Computed values

[PBEsol] Cs2Na2HfSe3S in P1: transverse wave speed cT in a polycrystalline solid = 1.071 km s⁻¹, θD from the mean sound velocity = 107.0 K
[GFN1-xTB (tight binding)] GaAl₂P₃ in Imm2, orthorhombic, -1% axial strain in the [100] direction: average volume per atom = 21.6 Å³ per atom
[PBEsol] MgZn₃S₄ in P-43m, cubic, lattice fixed to that of Zn₃CdS₄: low-frequency dielectric constant = 8.7
[rVV10] HgGeS in P3m1, trigonal, (0001) in-plane biaxial strain of -2.4%: softest optical mode frequency at q = 0 (negative if unstable) = 19.85 cm^-1
[PET-OMAD-S (machine-learned potential)] NbSiP in P4/nmm, +1.5% shear strain between [001] and [110]: strain-induced change in total energy = 1.012 meV per atom, shear stress σs = 1.409 GPa
[PBEsol] NaAlGe in F-43m: Poisson's ratio (Voigt–Reuss–Hill average) = 0.215, longitudinal wave velocity of the polycrystalline aggregate = 5.366 km s⁻¹, transverse wave speed cT in a polycrystalline solid = 3.234 km s⁻¹, θD from the mean sound velocity = 386.3 K
[HSE06] TaNbCu₃Al₃ in P4mm, tetragonal, (001) in-plane biaxial strain of -1.5%: softest optical mode frequency at q = 0 (negative if unstable) = 110.7 cm^-1
[r2SCAN+D4] cubic lanthanum dihydride, (110) in-plane biaxial strain of +3%: average volume per atom = 15.6 Å³ per atom; vs measured: unstrained LaH2 (Fm-3m): volume 15.09 Å³/atom (diffraction)